Calculated properties

At the GGA-PBEsol level, Co8Li3ZnGe4 (space group I4/mmm) shows a N(E) within ~0.4 eV of E_F of 0.664 states/eV per atom, a Voigt–Reuss–Hill shear modulus of 85.59 GPa, a VRH Young's modulus of 213.0 GPa, a C11 of 248.0 GPa, a C12 of 127.1 GPa and a C13 of 84.34 GPa.
At the LDA level, Sc3CoGa3Ge2 (space group P-62m) shows a N(E) within ~0.2 eV of E_F of 0.324 states/eV per atom.
According to AM05, Mg5Co6Al (space group Immm) (remark: doubtful: it includes the strain energy of another functional's geometry) has a ΔH_f of 0.17 eV/atom.
At the r²SCAN level, ZrRuFeSn (space group F-43m) (keeping the ZrRuFeGe lattice) shows a calculated direct gap E_g,dir of 0.326 eV.
According to HSEsol, FeNi5 (space group P4/mmm) (+3% (001) biaxial strain, out-of-plane dimension fixed) has a net magnetization of 1.16 μB/atom.
According to rev-vdW-DF2, SO3 (space group P21/c) (+4.5% shear strain between [001] and [010]) has a hole conductivity effective mass (directional harmonic mean) of 3.640 m₀, a median optical excitation energy of 10.13 eV, a strain energy E_s of 0.738 meV per atom and a shear stress of 0.391 GPa.
At the mBJ level, LaY2Sc3O9 (space group Cm) shows a calculated energy band gap of 4.53 eV.
At the OFR2 level, TaSi2 (space group Cmcm) shows a cell volume per atom of 14.9 Å³/atom. Experimentally, TaSi2 (P6422) has a volume of 14.47 Å³/atom (diffraction).
At the HSE12s level, PdNiInSn (space group P4mm) (-3.6% uniaxial strain along [001]) shows a calculated energy band gap of 0.00 eV.
According to evGW0@r²SCAN, Cu2MnSiS3Se (space group Cm) has a calculated energy band gap of 2.22 eV.
According to HSE06, Cs4Au2BiP (space group Amm2) has a calculated direct gap E_g,dir of 1.492 eV and a hole conductivity effective mass (directional harmonic mean) of 1.038 m₀.
According to PBEsol+DMFT, Fe4MnCoPt4Ni2 (space group P4mm) has a largest long-lived d-shell local moment in the paramagnetic state of 3.502 μ_B and a largest instantaneous d-shell moment m_inst of 3.671 μ_B.
According to HSE06, NbTa3B4 (space group Pmm2) has a calculated energy band gap of 0.00 eV.
At the LDA level, Fe4ZnGa (space group C2/m) (parallel spin configuration) shows a N(E) within ~0.4 eV of E_F of 0.661 states/eV per atom, a spin polarization ratio near the Fermi energy of 0.84 % and a largest local spin magnetic moment μ_spin of 2.055 μ_B.
At the AM05 level, LaAu2Li2 (space group I4/mmm) (-0.8% biaxial strain in the (001) plane) shows a N(E) within ~0.2 eV of E_F of 0.469 states/eV per atom, a strain energy E_s of 0.721 meV per atom and an average of the two in-plane principal stresses (tension taken as positive) of -0.725 GPa.
At the r²SCAN level, Sr4Cd5La (space group P4/mmm) shows a density of 5.393 g/cm³, a mean nearest-neighbour (NN) spacing of 3.459 Å, a cell length a of 4.008 Å, a length of lattice vector c of 20.16 Å and an average Cd-site bond length (first coordination sphere) of 3.595 Å.
According to GGA-PBEsol, ZrTa3CrN5 (space group R3m) (remark: doubtful: two programs disagree under PBEsol) has a net magnetization of 0.19 μB/atom.
According to CHGNet 0.3.0+D3(BJ) (machine-learned potential), Ag2SnWO6 (space group R3) (remark: without LO-TO splitting) has a maximum zone-center phonon frequency (no LO-TO splitting) of 658 1/cm.
At the SevenNet-0 (machine-learned potential) level, VW4Ge3 (space group I4/mcm) shows a cell volume per atom of 15.1 Å³/atom.
According to r²SCAN, La4RhAu2In (space group R-3m) (at 1.5 GPa) has a ΔV/V_0 of -2.105 %.
According to r²SCAN, FePt2Zn (space group Pmmm) (120° spin-spiral state) has a net magnetization of 0.00 μB/atom.
According to PBE0, TiGeO4 (space group Cmmm) (keeping the ZrGeO4 lattice) has a calculated energy band gap of 3.03 eV.
According to r²SCAN+D3(BJ), TiWS2Se2 (space group P-3m1) has a N(E) within ~0.4 eV of E_F of 0.247 states/eV per atom.
At the GW (G₀W₀@HSE06) level, LiAlSe2 (space group I-42d) shows a calculated energy band gap of 4.58 eV. Experiment gives LiAlSe2 (Pna21) a band gap of 3.6 eV (powder, optical band gap).